First-principles data

r²SCAN run on La2NiGa10 (I4/mmm), neutral vacant gallium site (VGa) (site 3 of 4), calculated in a cell of 26 atoms finished: D(E) averaged from about 0.4 eV below to about 0.4 eV above E_F = 0.290 states/eV per atom
WC run on BaNiSi (P4/nmm) finished: D(E) averaged from about 0.2 eV below to about 0.2 eV above E_F = 0.707 states/eV per atom
PBEsol run on SrCaGeS4 (Fdd2) finished: hole effective mass (harmonic mean over directions) = 0.853 m_0, mixing enthalpy with respect to Fddd Ca2GeS4 and Fddd Sr2GeS4 = -1.239 meV per atom
N12 run on Hf5CN4 (I4/mmm), (001) surface plane, 11.3 Å thick finished: E_vac − E_F = 1.82 eV
HSE06 run on Pd5In2Ge (Pbam), (100) surface, 14.0 Å film finished: E_vac − E_F = 4.36 eV
AK13 run on 2H-ScCuO2 (P63/mmc), niobium-for-scandium substitution (NbSc), 1 out of 8 finished: cell spin magnetic moment = 2.001 μB, maximum spin magnetic moment on a single atom = 1.592 μB
HSEsol run on CrAl12, (001)-oriented slab, thickness ~8 Å, Zn replacing the outermost Al atoms (remark: doubtful) finished: E_vac − E_F = 4.18 eV
r²SCAN+D3(BJ) run on HfSSe (C2/m), free-standing 2D crystal, 5 monolayers finished: ionisation energy = 6.12 eV
MACE-MPA-0 (machine-learned potential) run on Rh4PtGa5 (P4/mmm) finished: volume = 14.2 Å3/atom
PBEsol run on IrPdGe2 (Pmn21) finished: lowest zone-center optical phonon frequency (negative if imaginary) = 78.05 cm⁻¹
HISS run on ordered Hg0.6Zn0.4Te (C2), (100) surface plane, 10.0 Å thick finished: electron affinity = 3.78 eV
r²SCAN+D3(BJ) run on LaAu2GaSi (P4/nmm), (100) surface plane, 4.3 Å thick finished: E_vac − E_F = 4.08 eV
vdW-DF-C09 run on ordered Mg0.2Hg0.8O (I4/m) (remark: doubtful: it includes the strain energy of another functional's geometry) finished: ΔH_f = -1.20 eV per atom
HSE06 run on SnZnSSe (P3m1), free-standing 2D crystal, 3 monolayers (remark: doubtful) finished: ionisation energy = 5.03 eV
MACE-MPA-0 (machine-learned potential) run on Nb (Fd-3m) finished: volume = 19.0 Å3/atom; vs measured: Nb (Im-3m): volume 18.07 Å³/atom (diffraction)
HSE06 run on KBa2BiO5 (Immm) finished: lattice parameter a = 4.271 Å, unit cell dimension b = 6.482 Å, unit-cell parameter c = 12.14 Å
r²SCAN run on Mo2S2SeTe (Pm), free-standing 2D crystal, layer count 1 finished: electron band mass = 0.55 m_0
LDA run on hexagonal GaTe (P63/mmc), Pb substituting for Te, 1 in 16 (remark: doubtful: it includes the strain energy of another functional's geometry) finished: substitution energy E_sub = 1.94 eV
r²SCAN run on LaPt4Pd (P6/mmm) finished: K_0 = 184 GPa
HLE17 run on SrHN (I4mm), (110) surface plane, 10.6 Å thick finished: ionisation energy = 3.24 eV
HSE06 run on ScAuIn (P-6m2), (11-20) surface plane, 11.6 Å thick (remark: doubtful: it includes the strain energy of another functional's geometry) finished: surface energy σ = 1.23 J/m^2
optB88-vdW run on MAX-phase Ti2GaC, selenium-for-carbon substitution (SeC), 1 out of 8 finished: D(E) averaged from about 0.4 eV below to about 0.4 eV above E_F = 0.453 states/eV per atom
optB88-vdW run on NaCrSe2 (R3m), As substituting for Se (site 2 of 2), 1 in 14 finished: calculated largest spacing between adjacent energy levels near the Fermi level = 0.512 eV, calculated HOMO-LUMO gap = 0.000 eV
HISS run on Ni3Si (Pm-3m), platinum-for-silicon substitution (PtSi), 1 out of 8 finished: D(E) averaged from about 0.4 eV below to about 0.4 eV above E_F = 0.536 states/eV per atom
r²SCAN run on CsNaHgF6 (P312), (11-20) surface plane, 8.9 Å thick (remark: doubtful: it includes the strain energy of another functional's geometry) finished: surface energy σ = 0.27 J/m^2
mBEEF run on MgYPt2 (Fm-3m), (110) surface, 4.7 Å film finished: D(E) averaged from about 0.2 eV below to about 0.2 eV above E_F = 0.424 states/eV per atom
PBEsol run on TiNb2Al9 (Fmmm), zinc-for-aluminum substitution (ZnAl) (site 4 of 4), 1 out of 27 finished: D(E) averaged from about 0.4 eV below to about 0.4 eV above E_F = 0.317 states/eV per atom
PBEsol run on Y3Sc3RhPb2 (P-62m) finished: ΔH_f = -0.58 eV per atom
r²SCAN+D3(BJ) run on ZnS (C222) finished: G_VRH = 45.12 GPa, Young's modulus E in the Hill approximation = 116.0 GPa, Poisson's ratio (Hill) = 0.285; vs measured: ZnS (cubic, F-43m): shear modulus 31.5 GPa; ZnS (phase not stated): Young's modulus 76 GPa, Poisson's ratio 0.31 (ceramic, 293 K, polycrystal average computed from measured single-crystal data)
MS1 run on GeTe (R-3m), free-standing 2D crystal, layer count 1 finished: electron affinity = 3.85 eV; vs measured: GeTe (R3m): electron affinity 4.2 eV (2e+20 carriers per cm³, from Al-Al2O3-GeTe junction, tunnelling)
PET-OMat-S (machine-learned potential) run on CuAl2-type Ta2Ni (I4/mcm), bismuth-for-tantalum substitution (BiTa), 1 out of 16 finished: substitution energy E_sub = 1.63 eV
r²SCAN run on HfNb2VN4 (P3m1), neutral hafnium on the niobium site (Hf_Nb) (site 1 of 2), calculated in a cell of 32 atoms finished: average outward relaxation of the first-neighbor shell around the defect = 0.023 Å, largest host-atom relaxation distance = 0.027 Å